Calculated properties

BiSc5Te4 (Immm, #71), point defect Bi_Sc⁰ (site 2 of 3), supercell size: 30 atoms
functional: optB86b-vdW
average DOS within approximately ±0.4 eV of the Fermi level: 0.719 states/eV per atom

Cd2RaP2 (11-20) surface (P-3m1, #164), thickness t = 11.0 Å
functional: HSE06
mean NN distance: 2.754 Å
film thickness (nucleus to nucleus): 9.139 Å
minimum interatomic distance: 2.588 Å

Zn3FeHf4 (P4/mmm, #123), point defect V_Fe⁰, 32 atoms per supercell, pure elements as reference
functional: r2SCAN
remark: doubtful: it includes the strain energy of another functional's geometry
formation enthalpy: 1.6 eV

ordered Hf0.5Zr0.5N (P-6m2, #187)
functional: HSE06
average DOS within approximately ±0.4 eV of the Fermi level: 0.201 states/eV per atom

Al4CoRh2Ir (11-20) surface (R-3m, #166), thickness t = 6.2 Å
functional: r2SCAN
total magnetic moment per atom: 0.1 μB per atom

TiS3 (P21/m, #11), point defect Bi_S (site 2 of 3), sublattice concentration 1/24
functional: HSE06+D3(BJ)
computed largest spacing between adjacent energy levels near the Fermi level: 0.304 eV
computed HOMO-LUMO energy gap ΔEHL: 0.304 eV
total magnetic moment per cell: 1 Bohr magnetons
maximum spin magnetic moment on a single atom: 0.326 Bohr magnetons
experiment: undoped TiS3 (P21/m): band gap 1.3 eV

SrAgBi (Pnma), (010) surface, 9.9 Å film
functional: TASK
EA: 2.5 eV

2H-WS2 (P63/mmc), Gd substituting for W, 1 in 8
functional: rVV10
remark: doubtful
total magnetic moment per cell: 4.941 Bohr magnetons
maximum spin magnetic moment on a single atom: 6.747 Bohr magnetons

Mn3NbTi2 (P4/mmm, #123)
functional: PBEsol
average DOS within approximately ±0.4 eV of the Fermi level: 0.958 states/eV per atom
spin polarization ratio near the Fermi energy: -1.84 %
maximum spin magnetic moment on a single atom: 0.084 Bohr magnetons

ZnV4C2S (P-6m2, #187), point defect Vac_Zn⁰, 32 atoms per supercell, pure elements as reference
functional: MACE-MPA-0 (machine-learned potential)
formation enthalpy: 2.0 eV

Fe3Pd5 (Cmmm), neutral Fe vacancy (next to 4 Fe and 8 Pd), 32-atom cell
functional: r²SCAN+rVV10
average DOS within approximately ±0.4 eV of the Fermi level: 0.667 states/eV per atom
spin polarization ratio near the Fermi energy: -59.20 %
total magnetic moment per cell: 43.34 Bohr magnetons
maximum spin magnetic moment on a single atom: 3.501 Bohr magnetons

Hf3Se4 (C2/m, #12)
functional: HISS
computed VBM–CBM gap: 0.0 eV

SnAu (Pm-3m), (110) surface, 7.4 Å film
functional: HSE06
remark: doubtful
WF: 4.4 eV

Y4CuIn (P21/m)
functional: LDA
average DOS within approximately ±0.4 eV of the Fermi level: 1.077 states/eV per atom

InBi (P4/nmm), P substituting for Bi, 6.25% P
functional: PBEsol
average DOS within approximately ±0.4 eV of the Fermi level: 0.354 states/eV per atom

ordered Ga0.5Al0.5As (P-3m1, #164)
functional: PBEsol
cell volume per atom: 19 Å^3/atom

BaTeSe2 (001) surface (C2/c, #15), thickness t = 3.6 Å
functional: HSE12
computed Eg (direct): 2.259 eV

GaCr2C MAX phase, point defect Be_Cr, sublattice concentration 1/16
functional: r2SCAN
remark: doubtful
average DOS within approximately ±0.4 eV of the Fermi level: 0.546 states/eV per atom
spin polarization ratio near the Fermi energy: 18.31 %
total magnetic moment per cell: 10.53 Bohr magnetons
maximum spin magnetic moment on a single atom: 1.984 Bohr magnetons

IrRhCoNi (R3m)
functional: HISS
total magnetic moment per atom: 1.2 μB per atom

Mo2UO6 (C2/m, #12)
functional: PBEsol
formation enthalpy: -2.4 eV/atom

BiMgS2Br (100) surface (C2/m, #12), thickness t = 18.9 Å
functional: HSE06
computed VBM–CBM gap: 2.1 eV

beta-B3Si, vanadium incorporated on the silicon sublattice (site 1 of 2), sublattice concentration 1/8
functional: HISS
computed largest spacing between adjacent energy levels near the Fermi level: 2.378 eV
computed HOMO-LUMO energy gap ΔEHL: 2.378 eV
total magnetic moment per cell: 1 Bohr magnetons
maximum spin magnetic moment on a single atom: 1.104 Bohr magnetons
experiment: undoped B3Si (Imma): band gap 2.0 eV (diffuse reflectance)

Al3Ga2O8 (C2/m, #12), point defect S_O (site 1 of 3), sublattice concentration 1/16
functional: SevenNet-0 (machine-learned potential)
substitution energy E_sub: 3.4 eV

Ru2BaO6 (010) surface (Pbam, #55), thickness t = 10.1 Å
functional: PBEsol
specific surface energy: 1.2 J m⁻²